BAl4N2As3 in I-4m2 by DFT (PBEsol) -> cell volume per atom 15.2 Å³/atom
Hf4IrAu in P4/mmm, +1% uniaxial strain along [001] by PET-OMat-S (machine-learned potential) -> cell volume per atom 19.8 Å³/atom
L10 IrV in P4/mmm by PBEsol+D3(BJ)-ATM -> cell volume per atom 13.2 Å³/atom [measured: volume 14.00 Å³/atom (diffraction)]
SnHgS2 in R-3m by r2SCAN meta-GGA -> cell volume per atom 26.5 Å³/atom
monoclinic Fe5Ga in C2/m by HSE06 hybrid DFT -> cell volume per atom 12.7 Å³/atom
cubic NiSiTa in F-43m, -1% (001) biaxial strain by r2SCAN meta-GGA -> cell volume per atom 14.7 Å³/atom
tetragonal GeHg2Te4 in I-42m by DFT (PBEsol) -> cell volume per atom 33.4 Å³/atom
orthorhombic CuLiS in Cmcm by DFT (PBEsol) -> cell volume per atom 14.3 Å³/atom
tetragonal CdMgSSe in P-4m2 by r2SCAN meta-GGA -> cell volume per atom 25.7 Å³/atom
NbTi4Mo in P3m1 by DFT (PBEsol) -> cell volume per atom 16.2 Å³/atom
rhombohedral Cd2MgO5Zn2 in R3m, +1% (10-10) biaxial strain by DFT (PBEsol) -> cell volume per atom 13.5 Å³/atom
tetragonal AlZr2 in I4/mcm, +4.5% [100] uniaxial strain by MACE-MPA-0 (machine-learned potential) -> cell volume per atom 21.0 Å³/atom
rhombohedral Hg4SSe2Te in R3m by PET-OMat-S (machine-learned potential) -> cell volume per atom 31.3 Å³/atom
rhombohedral Cl6CsPb2Tl in R3 by r2SCANh -> cell volume per atom 34.8 Å³/atom
orthorhombic Ru2TaW3 in Cmm2 by r2SCAN+SOC -> cell volume per atom 15.5 Å³/atom
trigonal Ge5Sn in P3m1 by GFN1-xTB (tight binding) -> cell volume per atom 25.6 Å³/atom
Al3GaP2As2 in Pmm2 by r2SCAN meta-GGA -> cell volume per atom 21.6 Å³/atom
tetragonal lead diselenide (PbSe2) in I4/mcm, +0.75% (001) biaxial strain by PET-MAD-S 1.6 (machine-learned potential) -> cell volume per atom 27.6 Å³/atom
trigonal I2Sr2Te in P-3m1, +2% (0001) biaxial strain by vdW-DF-cx -> cell volume per atom 41.9 Å³/atom
trigonal NbS2Se2Ta in P3m1 by HSE06+D3(BJ) -> cell volume per atom 19.4 Å³/atom
rhombohedral HNaSeZn in R-3m, +1.5% (11-20) biaxial strain by r2SCAN meta-GGA -> cell volume per atom 18.7 Å³/atom
trigonal Be2Hg2SSe3 in P3m1 by DFT (PBEsol) -> cell volume per atom 21.6 Å³/atom
monoclinic K2O4PbZn in P2/m by SevenNet-l3i5 (machine-learned potential) -> cell volume per atom 15.0 Å³/atom
HfO2 in P42/nmc, +3% biaxial strain in the (110) plane by r2SCAN meta-GGA -> cell volume per atom 11.5 Å³/atom [measured: unstrained HfO2 (P21/c): volume 11.53 Å³/atom (diffraction)]